Formula; Symmetry; System; Method; Remark; Result; experiment
Zn3S2Se; P3m1; (0001) biaxial strain, ε = +1.2%; DFT-PBEsol; -; average volume per atom 20.6 Å³ per atom; -
AlSc4N5; R-3m; -; PET-OMAD-S (machine-learned potential); -; "elastic modulus C44 144.8 GPa; isotropic Poisson ratio (VRH) 0.203; longitudinal wave velocity of the polycrystalline aggregate 9.757 km/s; polycrystalline transverse sound velocity 5.957 km/s; ΘD (elastic) 892.7 K"; -
NiPdGe4; R-3m; -; DFT-PBEsol; -; mean density of states in a window of roughly ±0.2 eV centred on EF 0.383 states/eV per atom; -
LuYSi2O7; C2; +1.6% [001] uniaxial strain, lateral dimensions fixed; DFT-PBE; -; electron band mass 0.49 m0; -
2H-WSe2; -; -; DFT (LDA); without LO-TO splitting; highest optical phonon frequency at Γ 310 cm⁻¹; highest zone-centre phonon 310 cm⁻¹ (resonant Raman scattering)
VZrHf2; Imm2; -; PET-OMat-S (machine-learned potential); -; bulk elastic modulus 97 GPa; -
GaInAl2TeSe3; -; 2D slab, ε_biax = -1% in plane; PBE0@PBE; doubtful; E_vac − E_CBM 3.31 eV; -
NbMo2; P-3m1; -; DFT-r2SCAN; -; formation energy from the elements 0.31 eV atom⁻¹; -
MnCrPAs; P3m1; -; PET-OMat-S (machine-learned potential); -; formation energy from the elements -0.32 eV atom⁻¹; -
In2Al2S5O; C2; -1% uniaxial strain along [100]; HSE06@PBE; -; computed VBM–CBM gap 1.71 eV; -
NbHfPb2O6; P4/mmm; -; SevenNet-0 (machine-learned potential); without LO-TO splitting; highest optical phonon frequency at Γ 606 cm⁻¹; -
MoZrHf2N4; P4mm; -; DFT-PBE; -; "lattice constant a 3.186 Å; cell length c 9.034 Å; ρ 10.87 g cm⁻³; average nearest-neighbor distance 2.199 Å"; -